DFT results

marcasite-type FeSe2 (space group Pnnm) by DFT-LDA -> cell volume per atom 15.5 Å3/atom; vs experiment: volume = 16.52 Å³/atom (198 K, diffraction)
Ba2H3NO6 (space group P-62m, no. 189), +2% uniaxial strain along [0001] by DFT (PBEsol) (remark: doubtful) -> electron effective mass 3.43 m0
InGa4YN6 (space group P3m1) by WC -> calculated min. direct gap 0.713 eV
CsGeBrI2 (space group Cm) by DFT (PBEsol) -> direction-averaged hole mass m_h (harmonic mean) 0.106 m0, Voigt–Reuss–Hill shear modulus 7.80 GPa, VRH-averaged elastic modulus E 19.70 GPa, Poisson's ratio (Hill) 0.262, longitudinal acoustic velocity (polycrystalline average) 2.303 km s⁻¹